Compound; Symmetry; Case; experimental value; Functional; Remark; Result
Sr2HfTiSe6; P4mm; at 1 GPa; -; GGA-PBEsol; -; calculated band gap 0.00 eV
brannerite-type zinc metavanadate; C2/m; uniaxial [001] strain of +2%; unstrained ZnV2O6 (C2/m): band gap 2.09 eV (powder, diffuse reflectance); HSE12; -; calculated band gap 4.21 eV
Pd2B; Pnnm; -; -; HSE06; -; calculated band gap 0.00 eV
Fe3GaCd2; P4/mmm; -; -; LDA; doubtful: it relaxed to a cell whose proportions differ from the given one's by over 8%; bulk modulus 154 GPa
Fe7Ge; Fm-3m; in the unit cell of Ni7Ge; -; r²SCAN; -; "density of states within about 0.2 eV of the Fermi level 0.640 states/eV per atom; spin polarisation near the Fermi level -48.29 %; largest spin moment on one atom 2.767 μB"
CaAuF5; P-1; -; -; GGA-PBEsol; -; static permittivity 6.1
V4Ni3; P6/mmm; -; -; MACE-MPA-0 (machine-learned potential); -; "elastic constant C44 65.77 GPa; Poisson's ratio (Hill average) 0.290; longitudinal speed of sound in a polycrystal 6.181 km/s; transverse speed of sound in a polycrystal 3.361 km/s; elastic Debye temperature 485.3 K"
InB3N3P; Amm2; -; -; WC; -; calculated band gap 0.00 eV